Crystal	Space group	Theory	Formation energy per atom [eV per atom]	expt.
orthorhombic La3AgAu	Cmcm, No. 63	r²SCAN	-0.45	-
olivine-type Cd2GeO4	Pnma, No. 62	r²SCAN	-1.57	-
tetragonal In2TaCl6	I4/mmm, No. 139	r2SCAN+rVV10	-1.35	-
monoclinic Fe2P3S	Pm, No. 6	r²SCAN	-0.42	-
Sc2Mg2Cu	I4/mmm	r²SCAN	-0.13	-
orthorhombic AuSn4Sb	Cmcm, No. 63	r²SCAN	0.06	-
orthorhombic BaAg5Sn7	Imm2, No. 44	r²SCAN	-0.04	-
tetragonal Pt3I8	P4_12_12, No. 92	r2SCAN+rVV10	-0.18	-
orthorhombic CaCu2In	Pmma, No. 51	r²SCAN	-0.28	-
Fe8Ir	I4/mmm	r²SCAN	-0.08	-
Zr3RhIrAuZn3	P-6	r²SCAN	-0.68	-
tetragonal MgPt15Zn4	P4/mmm, No. 123	r²SCAN	-0.42	-
orthorhombic LaYPd3	Cmcm, No. 63	r²SCAN	-0.85	-
tetragonal Rb2K2OCl2	I4/mmm, No. 139	r2SCAN+rVV10	-1.80	-
tetragonal Nb2FePd	P4/mmm, No. 123	r²SCAN	-0.09	-
monoclinic CaTcCl6	C2/m, No. 12	r2SCAN+rVV10	-1.65	-
monoclinic Tl3Pu2ZrTe6	C2/m, No. 12	r2SCAN+rVV10	-0.96	-
tetragonal Sc2MoRh5B2	P4/mbm, No. 127	r²SCAN	-0.68	-
tetragonal ZrRh2Pt	P4/mmm, No. 123	r²SCAN	-0.91	-
orthorhombic Y2Al3Ge	Pmm2, No. 25	r²SCAN	-0.60	-
beta-Nb3Cl8	R-3m, No. 166	r2SCAN+rVV10	-1.66	Nb3Cl8 (Nb3Cl8 type, P-3m1): formation enthalpy = -1610 kJ/mol
triclinic Mg2FeV3O11	P-1, No. 2	r2SCAN+U	-2.47	-
CsV2Br6	C2/m	r2SCAN+U+rVV10	-1.31	-
RbDySnCl6	P312	r2SCAN+rVV10	-2.11	-
orthorhombic BaNi4As2	Cmmm, No. 65	r²SCAN	-0.48	-
monoclinic Hf4Ni2Ga5	P2/m, No. 10	r²SCAN	-0.51	-
rhombohedral Cs6UO6	R-3, No. 148	r2SCAN+rVV10	-2.21	-
monoclinic Cu(BF4)2	C2/m, No. 12	r2SCAN+rVV10	-2.68	-
ScNiCu2	I4/mmm	r²SCAN	-0.25	-
monoclinic Ca3Au4Si2	C2/m, No. 12	r²SCAN	-0.72	-
orthorhombic Pt5Al3	Cmmm, No. 65	r²SCAN	-0.95	Pt5Al3 (Pbam): formation enthalpy = -704 kJ/mol (quoted from the de Boer and Pretorius compilations)
RbK2TlBr6	R3	r2SCAN+rVV10	-1.40	-